DFT results

1. (10-2)-oriented CaLaTeI3 surface in P21/m, No. 11: r2SCAN+rVV10 surface energy 0.21 J/m²
2. TcNi3Ge4 in Pm, No. 6: DFT-r2SCAN energy of formation -0.21 eV per atom
3. Si-face 3C-SiC(111) terminated with 2/3 ML CN and 1/3 ML Sb under −1.5% strain: DFT-HSE06 ionisation potential 9.64 eV, electron affinity 7.51 eV
4. WOs3B4 in Fmm2, No. 42, H(i) center: DFT-r2SCAN binding energy of one added H atom -1.11 eV, volume that one added H atom takes up 2.7 Å³, change of the cell's net moment with one H atom added 0.00 μB
5. Sr2Ca3Pd2Pb in I-42m, No. 121: DFT-r2SCAN volume 30.6 Å³ per atom
6. Bi2O2Se in I4/mmm: DFT-PBEsol energy of formation -1.03 eV per atom [experimental value: formation enthalpy = -438 kJ/mol (give or take 0.035, at 298 K, from decomposition pressures)]
7. CaAlTaO5 in C2/c: r2SCAN+U, scaled to measurement energy of Mn⁴⁺'s ²E line from r2SCAN+U 1.81 eV
8. Li2Cu2SiS4 in Pnma: r2SCAN+rVV10 density 3.28 g/cm³, energy above competing phases 30 meV/atom, cohesive energy 4.06 eV/atom
9. (201)-oriented Yb2MgSi2 surface in P4/mbm, No. 127: r2SCAN+rVV10 work function 3.68 eV
10. GeHMe2(N1CCC1), 110 °C: B3LYP-D3(BJ) saddle energies with OrbMol vibrations in transition-state theory log10 of the selectivity for oxide 11.6
11. LiPb2F5 in Cmc21, No. 36: r2SCAN+rVV10 density 7.25 g/cm³, energy above competing phases 41 meV/atom, cohesive energy 4.24 eV/atom
12. silver metatitanate in C2/m, No. 12: DD-r2SCANH with spin-orbit coupling calculated band gap 2.53 eV
13. HfO2: the (−111) surface of monoclinic HfO2 with 5 F and 1 H added, and 2 O removed, structure 8475af: DFT-r2SCAN energy from the start -1.55 eV
14. Na5LuMo4O16 in I41/a, No. 88: DFT-r2SCAN volume 13.9 Å³ per atom [experimental value: volume = 14.04 Å³/atom (diffraction)]
15. Th2SbN2 in I4/mmm, (101) surface: DFT-r2SCAN surface energy 0.87 J/m²
16. Al4As2Se3 in Imm2: r2SCAN+rVV10 density 3.81 g/cm³, energy above competing phases 7 meV/atom, cohesive energy 4.06 eV/atom
17. Ti2NbMoCu2 in P4mm, No. 99: DFT-r2SCAN density 7.62 g/cm³, energy above competing phases 3 meV/atom, cohesive energy 4.99 eV/atom, states at Fermi level 0.71 per eV per atom
18. CsRbLi2O2 in C2/m: DFT-HSE06 calculated least direct gap 3.77 eV
19. (001)-oriented Hf2GaSb3 surface in P-4m2, No. 115: r2SCAN+rVV10 work function 4.86 eV
20. K3La2InO6 in C2/m, No. 12: DFT-r2SCAN volume 17.2 Å³ per atom
21. K2BaTe2 in Pnma, (111) surface: r2SCAN+rVV10 surface energy 0.41 J/m²
22. Ca3Mg4Si4 in Immm, No. 71: DFT-r2SCAN net moment 0.00 μB per atom
23. SmSc(BO3)2 in R-3: DFT-r2SCAN (remark: 4f moments left out) net moment 0.00 μB per atom
24. gate stack of 2 nm HfO2 on 1.6 nm SiO2 with isolated Zr dopants in the HfO2 and an interface dipole of +0.3 V: HSE06 trap levels in a multiphonon trap-assisted tunnelling and Tsu-Esaki device model log10 of the gate leakage in A/cm² -4.67